formula; space group; functional; calculated SOC-corrected band gap [eV]; measured
VRhPtZn; P4mm, no. 99; r2SCAN; 0.00; -
D019 WCo₃; P6₃/mmc, no. 194; r2SCAN; 0.00; -
Y3Bi2As; P-3m1; HSE06; 0.00; -
Y2BiSb; I41/amd; HSE06; 0.00; -
MnSb2O6; C2/m; r2SCAN+U; 0.00; MnSb2O6 (P321): band gap 1.78 eV (nanostructure, photoacoustic spectroscopy)
Ba₂AgIn₄Sn₃; P-4m2, no. 115; r2SCAN; 0.00; -
InSn₃; Immm, no. 71; r2SCAN; 0.00; -
Sc₄PdAu₂Ga; R-3m, no. 166; r2SCAN; 0.00; -
Ba3Cu2Sn4; C2/m; r2SCAN; 0.00; -
TiFeIrSn; F-43m, no. 216; r2SCAN; 0.00; -
SrBi₄Fe₄TiO₁₅; Cm, no. 8; HSE06; 3.31; -
EuTa2N4; Cmcm; r2SCAN; 0.00; -
Li₄Y₃SbSe₈; R-3m, no. 166; r2SCAN; 1.83; -
Mo2TeSe2S; P3m1; HSE06; 0.00; -
Sc3Pt5; Cmmm; r2SCAN; 0.00; -
Pa₂CCl₂; R-3m, no. 166; HSE06; 0.00; -
CaAl₂B₂₈; P1, no. 1; HSE06; 1.39; -
Pd₄CuAgAu₂; P4/mmm, no. 123; r2SCAN; 0.00; -
KReCl₆; F-43m, no. 216; r2SCAN+rVV10; 0.00; -
Ba₂Pd₆SbTe; C2/m, no. 12; r2SCAN; 0.00; -
Ac4Re6O19; I23; r2SCAN; 0.00; -
Rb4U3SnS12; Im-3m; HSE06; 0.68; -
Mg₇Bi₅; C2/m, no. 12; r2SCAN+rVV10; 0.00; -
Rh₇Sb; Fm-3m, no. 225; r2SCAN; 0.00; -
BaLa₇Mg₅Nb₃O₂₄; Cm, no. 8; HSE06; 4.50; -
YTiTaIr2; I-4m2; r2SCAN; 0.00; -
PdPtBi₄; P4/mmm, no. 123; r2SCAN+rVV10; 0.00; -
Hf₃Mn₂Ga₆; Pmmn, no. 59; r2SCAN; 0.00; -
Hf₂N; I4₁/amd, no. 141; r2SCAN; 0.00; -
MgAu2Al2; Pmmn; r2SCAN; 0.00; -
FeCm₄OS₆; P6₃mc, no. 186; r2SCAN; 0.70; -
Ca₄Au₉Al₁₃; P-6m2, no. 187; r2SCAN; 0.00; -